Calculated properties

Crystal & Symmetry & Case & Method & Remark & Result & measured \\
\hline
Co & Fm-3m & (111) surface, 14.2 Å film & DFT-LDA & - & net spin moment 1.63 μB per atom & - \\
rock-salt SeSn & Fm$\bar{3}$m, cubic & - & DFT-LDA & - & V/N 25.6 Å^3/atom & volume = 27.27 Å³/atom (diffraction) \\
Cd$_{2}$MgO$_{4}$Zn & Amm2, orthorhombic & - & SevenNet-l3i5 (machine-learned potential) & - & transverse wave speed c$_{T}$ in a polycrystalline solid 2.301 km s⁻¹; Debye temperature from elastic constants 316.7 K & - \\
CaSnO3 & R-3 & neutral Ca vacancy, 30-atom cell & GGA-PBEsol & - & largest single-site spin moment (m$_{max}$) 0.300 μB & - \\
white tin (Sn) & - & (110) surface plane, 8.2 Å slab & DFT-LDA & - & E$_{vac}$ − E$_{F}$ 4.69 eV & Sn (I41/amd): work function = 4.39 eV (approximate, photoelectric threshold) \\
LiNaO$_{6}$Ta$_{2}$ & R3, rhombohedral & - & GGA-PBEsol & doubtful: it includes the strain energy of another functional's geometry & formation energy from the elements -2.69 eV atom⁻¹ & - \\
S$_{4}$TiZr & P3m1, trigonal & neutral S-site vacancy (site 3 of 4), calculated in a cell of 24 atoms & PBE+D3(BJ) & doubtful: the moment doesn't fit the electron count, so bands are partly filled on this k-mesh & total spin magnetic moment of the cell 1.768 μB; largest single-site spin moment (m$_{max}$) 0.479 μB & - \\
Mo$_{2}$S$_{8}$VW & Cm, monoclinic & - & rVV10 & - & calculated energy band gap 0.00 eV & - \\
GaAlNAs & Pmm2 & - & GGA-PBE & - & a-axis lattice constant 3.523 Å; b lattice parameter 3.677 Å; cell length c 5.121 Å & - \\
IrNiSi$_{4}$ & C2/m, monoclinic & - & DFT-LDA & - & electronic DOS in a window of about ±0.4 eV centered on the Fermi energy 0.244 states/eV per atom & - \\
InO$_{4}$Ta & - & (001)-oriented film, ~8 Å thick, outermost O replaced by Se & HSE06@PBE & - & E$_{vac}$ − E$_{CBM}$ 5.14 eV & - \\
InN$_{4}$Sc$_{2}$Y & I$\bar{4}$m2, tetragonal & at a (001) biaxial strain of -0.75% & GGA-PBEsol & - & a-axis lattice constant 4.591 Å; cell length c 9.280 Å & - \\
Cd2Zn3S5 & Cm & Ga substituting for Cd (site 1 of 2), 1 in 6 & GGA-PBE & doubtful & average nearest-neighbor distance at the 4-coordinate dopant site 2.458 Å & - \\
Au2Ag & P-3m1 & - & r2SCAN meta-GGA & - & electronic DOS in a window of about ±0.2 eV centered on the Fermi energy 0.258 states/eV per atom; average Fermi velocity 13.67 10⁵ m/s & - \\
AlHSnSr & P3m1, trigonal & P-for-Sn substitution, 1 in every 9 substituted & DFT-LDA & doubtful: it includes the strain energy of another functional's geometry & substitution energy E$_{sub}$ -0.37 eV & - \\
AlGa$_{2}$P$_{3}$ & Imm2, orthorhombic & - & HSE06@PBE & - & calculated energy band gap 2.27 eV & - \\
MoSi$_{4}$W & Cmme, orthorhombic & - & GGA-PBEsol & - & electronic DOS in a window of about ±0.4 eV centered on the Fermi energy 0.122 states/eV per atom & - \\
1T-HfS$_{2}$ & P$\bar{3}$m1, trigonal & two-dimensional structure, 3 layers thick & GGA-PBE & - & electron band mass 0.42 m₀ & - \\
(100) GaInP$_{2}$ surface & Pmn2$_{1}$, orthorhombic & 8.1 Å slab & revTPSS & doubtful: it includes the strain energy of another functional's geometry & surface energy per unit area 0.51 J m⁻² & - \\
CdHg$_{5}$S$_{6}$ & Pm, monoclinic & - & DFT-LDA & - & calculated energy band gap 0.00 eV & - \\
2H-Te$_{2}$W & - & two-dimensional structure, 3 layers thick & HSE06@PBE & - & ionization potential (IP) 4.74 eV & - \\
MoSe$_{4}$W & Pmmn, orthorhombic & two-dimensional structure, 2 layers thick & HSE06@PBE & - & calculated minimum direct band gap 1.798 eV & bulk MoSe4W (alloy, P63/mmc): smallest direct gap = 1.56 eV (optical absorption at room temperature) \\
O$_{2}$Ti & Pnma, orthorhombic & Sn-for-Ti substitution, 1 in every 8 substituted & r2SCAN+rVV10 & - & calculated widest band gap in the vicinity of the Fermi level 3.240 eV; calculated energy gap between occupied and unoccupied states 3.240 eV & undoped O2Ti (phase not stated): band gap = 3.2 eV (bulk) \\
Cd$_{3}$S$_{2}$Te$_{2}$Zn & Cmm2, orthorhombic & - & Stillinger-Weber (force field) & - & bulk modulus K 57 GPa & - \\